Computed values

HSE06 hybrid DFT run on CaHf2Pt3 (P4/mmm) finished: density of states within about 0.2 eV of the Fermi energy = 0.460 states/eV per atom
r2SCAN meta-GGA run on Mg3Hf2TiIr3Al3 (Imm2), biaxially strained by +1.5% in the (001) plane (remark: without LO-TO splitting) finished: top zone-centre optical mode = 385 cm-1
TPSS run on YMgPt2Sb2 (P-4m2) (remark: doubtful: it includes the strain energy of another functional's geometry) finished: formation energy referenced to the F-43m phases of MgPtSb and YPtSb = 29.54 meV per atom
DFT-LDA run on Rb2LiIrCl6 (I4/m) (remark: without LO-TO splitting) finished: top zone-centre optical mode = 354 cm-1
rev-vdW-DF2 run on Cu2InAlS2Se2 (P1) finished: calculated Eg = 0.36 eV
r2SCAN+D3(BJ) run on PH4Br (P4/nmm), +4.5% shear strain between [100] and [001] finished: energy difference ΔE with respect to the unstrained lattice = 1.218 meV per atom, σ_shear = 0.683 GPa
vdW-DF2 run on Co8B3C (P422) finished: magnetic moment = 0.77 μ_B/atom
PBEsol+SOC run on RuIr7 (Fm-3m) finished: calculated Eg = 0.00 eV
DFT (PBEsol) run on Cu2Sn2As3Sb (C2) finished: mean atomic volume = 24.7 Å^3/atom
MACE-MPA-0 (machine-learned potential) run on Cu3Ir4Si2 (P-3m1) finished: stiffness matrix element C44 = 78.61 GPa, isotropic Poisson ratio (VRH) = 0.354, polycrystalline P-wave velocity = 4.929 km s⁻¹, polycrystalline transverse sound velocity = 2.340 km s⁻¹, elastic Debye temperature θD = 334.2 K
DFT (PBEsol) run on Ga3B2As4Sb (R3m) finished: Hill shear modulus = 53.78 GPa, Hill-averaged Young's modulus = 132.6 GPa, stiffness matrix element C11 = 155.0 GPa, stiffness matrix element C12 = 47.10 GPa, stiffness matrix element C13 = 37.19 GPa, stiffness matrix element C33 = 191.7 GPa
r2SCAN+rVV10 run on Y6N3S2O (C2/m) finished: density of states within about 0.4 eV of the Fermi energy = 0.262 states/eV per atom
DFT (PBEsol) run on Zr3VIn2C2 (P3m1) finished: lowest optical phonon frequency at Γ (imaginary shown as negative) = 65.52 cm-1, phonon resistivity ρph perpendicular to c at T = 300 K = 19.64 uOhm cm, ρc (phonon-limited, 300 K) = 76.22 uOhm cm, electron-phonon coupling strength λ = 0.181, electronic mean free path ℓ at 300 K = 13.22 nm
DFT (PBEsol) run on CoTiO3 (R-3) finished: mean atomic volume = 9.9 Å^3/atom; vs observed: volume 10.31 Å³/atom (diffraction)
MACE-MPA-0 (machine-learned potential) run on Ba2LaZrO6 (C2/m), -2.4% uniaxial strain along [010] finished: lowest optical phonon frequency at Γ (imaginary shown as negative) = 48.41 cm-1
PBEsol+DMFT run on 1T-PdSe2 (P-3m1) finished: largest lasting magnetic moment of any d shell in the paramagnetic regime = 0.038 μB, largest equal-time local magnetic moment of any d shell = 0.945 μB, quasiparticle mass enhancement factor m*/mb = 1.033
PET-OMAD-S+D3(BJ) (machine-learned potential) run on BiSb3Se6 (Cm) finished: lowest optical phonon frequency at Γ (imaginary shown as negative) = 47.87 cm-1
r2SCAN meta-GGA run on InGaAl2Sb4 (P-4m2), at 2 GPa (remark: without LO-TO splitting) finished: top zone-centre optical mode = 341 cm-1
PET-OMat-S (machine-learned potential) run on Ca3STe2 (I4/mmm) finished: formation energy from the elements = -1.76 eV atom⁻¹
SevenNet-l3i5 (machine-learned potential) run on kesterite-type Cu2ZnGeTe4, [100] axis strained uniaxially by +2% (remark: without LO-TO splitting) finished: top zone-centre optical mode = 208 cm-1
PET-OMat-S (machine-learned potential) run on InBi (F-43m) finished: mean atomic volume = 40.4 Å^3/atom; vs observed: InBi (P4/nmm): volume 29.88 Å³/atom (diffraction)
HSE06 hybrid DFT run on Ca4PBiBrCl (P2/m) finished: volumetric mass density = 3.587 g/cc, mean distance to the closest neighbouring atom = 2.971 angstrom, lattice parameter a = 7.562 angstrom, lattice parameter b = 4.380 angstrom, c = 7.757 angstrom, angle β between the conventional lattice vectors a and c = 111.7 °
DFT (PBEsol) run on TaTi2N3 (R32) finished: mean atomic volume = 9.9 Å^3/atom
DFT (PBEsol) run on Hf3Se (Cmcm) finished: formation energy from the elements = -0.63 eV atom⁻¹